Task: estimate the RPBE result for the (11-20) surface plane of trigonal GaAlB2N4 in No. 156 (5.8 Å film).
Answer: electron affinity 2.87 eV

Task: estimate the PBE result for rocksalt hafnium carbide in No. 225 (remark: doubtful).
Answer: density of states within about 0.4 eV of the Fermi level 0.137 states/eV per atom

Q: What does MACE-MPA-0 (machine-learned potential) give for a V_N^{0} center (next to 3 Si) in tetragonal ordered Ge0.5Si2.5N4 in No. 82 (28-atom cell, from the pure elements)?
A: The formation energy is 4.32 eV.

Q: What does SevenNet-l3i5 (machine-learned potential) give for the (0001) surface plane of hcp iron (15.4 Å film)?
A: The surface energy is 1.95 J/m2.
Measurements on Fe (Im-3m) find a mean surface energy of 2.1 J/m² (generally measured just below the melting point).

Task: estimate the WC result for the (11-20) surface plane of trigonal HgCdSTe in No. 156 (4.4 Å film).
Answer: electron affinity 3.20 eV

Q: What does PBEsol give for the (100) surface plane of monoclinic Ga3As2Sb in No. 5 (6.2 Å film)?
A: The ionization energy is 4.97 eV.

Task: estimate the PET-OMat-S (machine-learned potential) result for cubic LuCuAuIn in No. 216.
Answer: volume 19.1 Å³/atom

Q: What does PBE give for monoclinic LaLuSc2Al4O12 in No. 12?
A: The mean distance from La to its 6 nearest neighbours is 2.375 Å and the mean distance from Lu to its 6 nearest neighbours is 2.200 Å.

Q: What does r2SCAN+D3(BJ) give for Ga4Te3Se in P3m1?
A: The calculated widest gap near the Fermi level is 0.750 eV and the calculated gap between filled and empty levels is 0.750 eV.

Q: What does r²SCAN give for the (100) surface plane of monoclinic Mg2Cd2HgTeSe4 in No. 5 (4.8 Å film)?
A: The mean distance to the nearest neighbour is 2.526 Å, the distance between the film's outermost nuclei is 3.859 Å and the shortest distance between two atoms is 2.464 Å.

Q: What does LDA give for the (001) surface plane of carobbiite (potassium fluoride) (10.6 Å film)?
A: The ionization energy is 6.41 eV.
When KF (Fm-3m) is measured, the ionisation energy is 10.44 eV (photoelectric threshold).

Task: estimate the PET-OMat-S+D3(BJ) (machine-learned potential) result for WSeTe in P-3m1.
Answer: volume 22.2 Å³/atom

Q: What does r2SCAN+rVV10 give for a freestanding sheet of monoclinic ordered As2S1.5Se1.5 in No. 8 (3 layers) (remark: doubtful)?
A: The ionization energy is 5.01 eV.

Q: What does PET-OMat-S (machine-learned potential) give for the (010) surface plane of orthorhombic VTaSe4 in No. 65 (8.9 Å film)?
A: The surface energy is 0.13 J/m2.

Task: estimate the PBE result for the (110) surface plane of orthorhombic MnFe2Ni3 in No. 47 (8.1 Å film).
Answer: density of states within about 0.2 eV of the Fermi level 0.811 states/eV per atom, spin polarisation near the Fermi level -45.25 % and largest spin moment on one atom 3.739 μB

Q: What does PET-OMat-S (machine-learned potential) give for GeSi2 in P3m1?
A: The formation energy is 0.02 eV/atom.

Task: estimate the PBEsol result for Au in Fm-3m.
Answer: density of states within about 0.4 eV of the Fermi level 0.304 states/eV per atom, Drude plasma energy (mean over directions) 8.938 eV and resistivity times mean free path, ρλ (mean over directions) 8.356 10⁻¹⁶ Ω m²
Experimentally, it has a plasma energy of 8.6 eV (Drude fit to optical data).

Task: estimate the r²SCAN result for a neutral Pt vacancy (site 1 of 2) in IrRhPt6 in P-6m2 (24-atom cell) (remark: doubtful: the cells may differ in a second way, such as a distortion that only some of them made, so their differences needn't come from the stated change).
Answer: density of states within about 0.4 eV of the Fermi level 1.076 states/eV per atom

Q: What does LDA give for a Nb_W center (site 1 of 2) in trigonal WSiC2 in No. 156 (1 in 8)?
A: The density of states within about 0.4 eV of the Fermi level is 0.336 states/eV per atom.

Q: What does PBEsol give for Ga substituting for Si in olivine-type Mn2SiS4 in Pnma (1 in 4) (remark: not the ground state; doubtful: the moment doesn't fit the electron count, so bands are partly filled on this k-mesh)?
A: The net spin moment of the cell is 38.81 μB and the largest spin moment on one atom is 4.293 μB.

Q: What does r2SCAN+rVV10 give for an Al_Si center in cubic strontium disilicide (1 in 16) (remark: doubtful: it includes the strain energy of another functional's geometry)?
A: The substitution energy is 0.09 eV.

Task: estimate the PBE result for HfTiSi6O16 in C2 (remark: doubtful).
Answer: hole mass (harmonic mean over directions) 1.868 m_e

Q: What does PET-OMat-S (machine-learned potential) give for Ag substituting for Au in PdAu in R-3m (under -0.5% of biaxial strain in the (0001) plane ({111} on the underlying cubic axes), 1 in 16)?
A: The substitution energy is -0.05 eV.

Task: estimate the PET-MAD-S 1.6 (machine-learned potential) result for tetragonal Tl3SiF7 in No. 127.
Answer: volume 16.4 Å³/atom

Q: What does PBEsol give for a Nb_Ru^{0} center (site 1 of 2) in orthorhombic TiRu2NbO8 in No. 35 (24-atom cell, from the pure elements)?
A: The formation energy is -5.09 eV.

Q: What does PBEsol give for the (0001) surface plane of corundum-type indium oxide (7.3 Å film)?
A: The calculated band gap is 1.63 eV.
In experiments on bulk In2O3 (rhombohedral (corundum-type), from the matched diffraction card and hexagonal indexing, R-3c), the optical gap is 3.08 eV (powder, UV-visible absorption).

Q: What does PBEsol give for the (110) surface of HfZrC2 in P4/mmm (11.6 Å film)?
A: The work function is 4.20 eV.

Task: estimate the PBE+D3(BJ) result for BiSbSeTe2 in R3m.
Answer: volume 30.7 Å³/atom

Q: What does PBE give for a Sb_Si center (site 2 of 3) in monoclinic ordered PdGe0.25Si0.75 in No. 6 (under -3% of biaxial strain in the (010) plane (on the ordered crystal's own axes), 8.33% Sb)?
A: The density of states within about 0.4 eV of the Fermi level is 0.285 states/eV per atom.

Task: estimate the PBEsol result for a S_P center (next to 1 Ga and 3 In) in monoclinic In3Ga3P2As4 in No. 6 (1 in 4) (remark: doubtful).
Answer: substitution energy -0.14 eV

Q: What does PBEsol give for tetragonal LaMn2Si2 in No. 139?
A: The formation energy is -0.57 eV/atom.

Q: What does revPBE give for the (100) surface plane of tetragonal InAl2As3 in No. 119 (4.1 Å film) (remark: doubtful: it includes the strain energy of another functional's geometry)?
A: The surface energy is 0.45 J/m2.